MoP (No. 194), neutral phosphorus-on-molybdenum antisite (P_Mo) (site 2 of 2), 32-atom simulation cell, Mo-rich chemical potentials by LAK (remark: doubtful: it includes the strain energy of another functional's geometry) -> formation energy 5.47 eV
NiCu3(11-20) slab (No. 166), 7.4 Å thin film by LDA -> density of states within about 0.2 eV of the Fermi level 0.679 states/eV per atom
melonite (NiTe2), neutral nickel interstitial (Ni_i), 27-atom simulation cell, Ni-rich chemical potentials by PBEsol -> formation energy -0.06 eV
Ru3IrO8 (No. 47), nitrogen substituting for oxygen (N_O) (site 2 of 4), 6.25% N substitution by TPSS -> density of states within about 0.4 eV of the Fermi level 0.546 states/eV per atom
YCI (No. 12) by LDA -> volume 23.1 Å³/atom; vs experimental value: volume 24.03 Å³/atom (diffraction)
β-PbF2(111) slab, 10.4 Å thin film by HSE06 -> calculated smallest direct gap 5.694 eV; vs experimental value: bulk PbF2 (Fm-3m): band gap 5.84 eV (298 K, reflectance)
TaNbP2(010) slab (No. 7), 4.7 Å thin film by PET-OMat-S (machine-learned potential) -> surface energy 2.00 J/m2
Zr2S2SeTe (No. 6), freestanding sheet, thickness of 3 layers by LDA -> work function 5.25 eV
ZrSn2S6 (No. 12), freestanding sheet, thickness of 2 layers by MACE-MPA-0+D3(BJ) (machine-learned potential) -> cleavage energy 0.41 J/m2
rock-salt NaCl(001) slab (No. 225), 14.0 Å thin film by LDA -> calculated smallest direct gap 4.827 eV; vs experimental value: bulk NaCl (Fm-3m): band gap 9.0 eV (approximate value)
KH (Fm-3m), (110) surface, 7.9 Å film by HSE06 -> calculated smallest direct gap 3.700 eV
Bi2Sb2STe2Se3 (No. 6) by r²SCAN+D4 (remark: doubtful) -> hole mass (harmonic mean over directions) 0.160 m_e